Calculated properties

PbZn4Se5 [I4/mmm]; r2SCAN meta-GGA; DOS within ~0.2 eV of EF 0.127 states/eV per atom
monoclinic C5H5NO3S [No. 14], at 4 GPa; rVV10; cell volume per atom 8.5 Å³ per atom [measured: C5H5NO3S (P21/c) at ambient pressure: volume 10.26 Å³/atom (298 K, diffraction)]
triclinic C6H10Cl4N4Sn [No. 2], at 4 GPa; rVV10; cell volume per atom 11.2 Å³ per atom
hexagonal Ir6Ge2Si [No. 189], on the lattice of Ni6Ge2Si; DFT (PBEsol); mean nearest-neighbor separation 2.341 angstrom; average distance from the Ir site to its first coordination shell 2.571 angstrom
ScMn2 [Fd-3m], on the lattice of HoMn2; DFT (PBEsol); mean nearest-neighbor separation 2.630 angstrom; average nearest-neighbor distance at the 16-coordinate Sc site 2.948 angstrom
orthorhombic copper indium disulfide [No. 39]; r2SCAN meta-GGA; cell volume per atom 21.3 Å³ per atom [measured: CuInS2 (I-42d): volume 21.22 Å³/atom (diffraction)]
trigonal Y6O6TeS2 [No. 162]; HSE06 hybrid DFT; calculated E_gap 3.03 eV
LiH2I [P21/m], -0.75% biaxial strain in the (001) plane; HSE06+D3(BJ); calculated lowest direct bandgap 5.838 eV